Simulation summary

[DFT (r2SCAN)] tetragonal Mn₆BeB₂ [#140]: magnetic moment = 0.00 Bohr magnetons per atom
[DFT (r2SCAN)] CaReO3 [Pnma]: theoretical density = 7.79 g/cm3, atomisation energy per atom = 5.94 eV/atom
[r²SCAN+U] rhombohedral SrCoGe₂O₆ [#146]: largest site-resolved magnetic moment = 2.57 μB, magnetization = 0.00 T, lowest energy among non-FM spin configurations, referenced to FM = -2.4 meV per magnetic atom
[optB86b-vdW] Li4PdSe2S [C2/m]: magnetic moment = 0.00 Bohr magnetons per atom
[DFT (r2SCAN)] orthorhombic AgHF₃ [#62]: atomic volume = 11.9 Å3/atom
[DFT (r2SCAN)] tetragonal Na₄OBr₂ [#139]: theoretical density = 2.98 g/cm3, formation energy with respect to competing phases = 1 meV/atom, atomisation energy per atom = 3.03 eV/atom
[r²SCAN+D4] orthorhombic C₃S₂Cl₄ [#67]: magnetic moment = 0.00 Bohr magnetons per atom
[DFT (r2SCAN)] trigonal CsNa₅As₂ [#156]: magnetic moment = 0.00 Bohr magnetons per atom
[DFT (r2SCAN)] Ag7CuAs4O14Cl [Cc]: formation energy = -0.87 eV/atom
[DFT (r2SCAN)] Sr2AlRuO6 [Fm-3m]: atomic volume = 11.4 Å3/atom
[r²SCAN+U] rhombohedral NiMo₂O₇ [#148]: atomic volume = 18.0 Å3/atom
[an optimally tuned hybrid (PBE-based)] CaAl2S4 [I-4]: calculated smallest vertical gap minus fundamental gap at the optimally tuned hybrid level = 0.00 eV, SR exact-exchange weight from optimal tuning = 36.4 %, quadratic spread of the Wannier function used to tune the functional = 1.96 Å²
[r²SCAN+rVV10] Hf3Pt3Sb4 [I-43d]: atomic volume = 20.6 Å3/atom
[DFT (r2SCAN)] MoRuB4 [Pmmn]: calculated electronic band gap = 0.00 eV
[DFT-PBE] monoclinic La₂Y₂Sc₂O₉ [#12]: magnetic moment = 0.00 Bohr magnetons per atom
[r²SCAN+rVV10] orthorhombic Li₂MnSe₂ [#51]: formation energy = -1.18 eV/atom
[DFT (r2SCAN)] Rb2Zr2O5 [P-6m2]: formation energy = -2.96 eV/atom
[DFT-PBE] BaPt2 [P6/mmm]: formation energy = -0.75 eV/atom
[r²SCANh] monoclinic BaGe₂Se₂S₃ [#5]: calculated electronic band gap = 3.07 eV
[GW (G0W0@HSE06)] orthorhombic PdSeS [#29], start: HSE06: calculated electronic band gap = 0.95 eV [expt.: PdSeS (alloy, Pbca): band gap 0.65 eV]
[DFT (r2SCAN)] cubic cesium cadmium bromide: atomic volume = 34.0 Å3/atom [expt.: volume 30.28 Å³/atom (diffraction)]
[DFT (r2SCAN)] rhombohedral Pd₂Cu₃Zn₂ [#166]: atomic volume = 13.0 Å3/atom
[r²SCAN+rVV10] monoclinic CaIr₂O₄ [#10]: calculated minimum vertical gap between the valence and conduction bands = 2.06 eV
[DFT (r2SCAN)] hexagonal EuNi₂Ir₃ [#191]: modulus of rigidity = 93 GPa, Young's modulus = 242 GPa
[DFT-PBE] LiLaRh4B4 [F222]: atomic volume = 14.5 Å3/atom
[r²SCAN+rVV10] cubic KBaP [#216]: atomic volume = 36.5 Å3/atom
[diffusion Monte Carlo on cohesion (with LDA's fixed nodes)] trigonal Sc₂CBr₂ [#164]: DMC cohesive energy = 5.10 eV/atom
[HSEsol] trigonal LuGeCl₇ [#147]: calculated minimum vertical gap between the valence and conduction bands = 6.02 eV, theoretical density = 2.61 g/cm3, formation energy with respect to competing phases = 1 meV/atom
[hybrid DFT (HSE06)] cubic CsRb₂Rh [#225]: calculated minimum vertical gap between the valence and conduction bands = 0.75 eV
[r²SCAN+U] orthorhombic NaV₂F₅ [#44]: formation energy = -2.96 eV/atom
[DFT (r2SCAN)] tetragonal Fe₃RhN₄ [#121]: theoretical density = 6.91 g/cm3, formation energy with respect to competing phases = 200 meV/atom, atomisation energy per atom = 4.76 eV/atom, DOS(E_F) = 0.31 per eV per atom
[DFT (r2SCAN)] LiRu4ZnP4 [I4mm]: atomic volume = 15.9 Å3/atom